trigonal KCrOsO6 [P312] by r2SCAN (remark: not the ground state) => energy of formation -1.58 eV/atom
tetragonal TiNb(110) surface [P4/mmm], 14.5 Å film by r2SCAN => density of states within about 0.2 eV of the Fermi level 1.493 states/eV per atom
rhombohedral RuIr4(10-11) surface [R-3m], 9.3 Å film by optPBE-vdW => work function 5.41 eV
monoclinic La4AuBr5(010) surface [C2/m], 4.1 Å film by r2SCAN => electron affinity 2.69 eV
HfZrPtSe6 [P3m1], neutral Pt-on-Hf antisite, 36-atom cell by r²SCAN+rVV10 => mean outward shift of the defect site's first shell of neighbours -0.097 Å, largest shift of a host atom 0.108 Å
monoclinic ordered PtSe1.5Te0.5 [C2/m], ultrathin sheet, 2 layers by r²SCAN+rVV10 => ionization energy 4.93 eV
monoclinic Hf2ZrVS8 [P2/m], substitutional nitrogen on the sulfur site (next to 2 Hf and 1 V), 1 in 16 by HSE06+D3(BJ) => density of states within about 0.4 eV of the Fermi level 0.007 states/eV per atom, net spin moment of the cell 1 μB, largest spin moment on one atom 1.077 μB
tetragonal Mg2Y3Ag(110) surface [P4/mmm], 10.4 Å film by r²SCAN+SOC (remark: doubtful: it includes the strain energy of another functional's geometry) => surface energy 1.06 J/m2
monoclinic LiYI4 [P2/m] by mTASK (remark: doubtful) => hole mass (harmonic mean over directions) 1.908 m_e
Sc2Ir6B [Fm-3m] by PBEsol (remark: without LO-TO splitting) => top optical phonon 690 cm-1
orthorhombic LiCNS [Pnma], substitutional selenium on the sulfur site, 1 in 16 by HSE06 => theoretical widest gap near the Fermi level 4.691 eV, theoretical gap between filled and empty levels 4.691 eV
BaPdZn2 [R3m], (11-20) surface, 6.6 Å film by MACE-MPA-0 (machine-learned potential) => surface energy 0.65 J/m2
orthorhombic Zr3PtN [Cmcm] by r2SCAN => density of states within about 0.2 eV of the Fermi level 0.485 states/eV per atom
monoclinic PbCdSn2Te4 [P2/m], neutral cadmium-on-lead antisite defect, 32-atom cell, from the pure elements by HSE06 (remark: doubtful: it includes the strain energy of another functional's geometry) => defect formation energy 0.17 eV
orthorhombic Ge2N2O [Cmc2_1] by HSE06 => volume 13.9 Å³/atom; vs experiment: volume = 13.68 Å³/atom (diffraction)
tetragonal La2Ni2Ga [P4/mbm] by r2SCAN => energy of formation -0.41 eV/atom